Compound & Symmetry & System & lab value & Functional & Remark & Result \\
\hline
Ba2(BH4)P & R3m, No. 160 & - & - & DFT-r2SCAN & - & total magnetic moment per atom 0.0 Bohr magnetons per atom \\
SnB2O3F2 & P31m, No. 157 & - & band gap = 5.1 eV (powder, UV-vis reflectance) & DFT-HSE06 & - & theoretical band-gap energy 5.8 eV \\
Rh2O3(II)-type In2O3 & - & - & In2O3 (cubic, Ia-3): cohesive energy = 2152 kJ/mol, or 4.461 eV per atom (atomization energy at 0 K); In2O3 (phase not stated): density = 7.179 g/cm³ (cubic) & DFT-r2SCAN & - & crystallographic density Dx 7.47 g/cm3; decomposition energy (negative if stable) 39 meV atom⁻¹; E_coh per atom 4.48 eV atom⁻¹ \\
BaMg2Al2N4 & Cm, No. 8 & - & - & DFT-r2SCAN & - & total magnetic moment per atom 0.0 Bohr magnetons per atom \\
Mg-doped Al25Ga5In6N36 & - & - & - & HSE06 with charge correction, and PBE+U band edges corrected to HSE06 & - & transition level referenced to the VBM 0.3414 eV; photoluminescence energy 2.69 eV \\
LiYPd2 & Fm-3m & (211) surface & - & DFT-r2SCAN & - & E_vac − EF 3.3 eV \\
SiC: 4H-SiC with 1 C, 1 O and 1 P added, in charge state −1, structure f4385c & - & - & - & PBEsol & - & energy change from the start 1.91 eV \\
Mg2Pd3Ga2Sn2 & P3m1, No. 156 & (0001)-oriented surface & - & RPBE & relaxed again to a volume 11% larger than its try's & DFT (RPBE) adsorption energy for H* 0.33 eV; RPBE Ead(CO) -0.34 eV; RPBE ΔΔE_ads (H − CO) 0.68 eV \\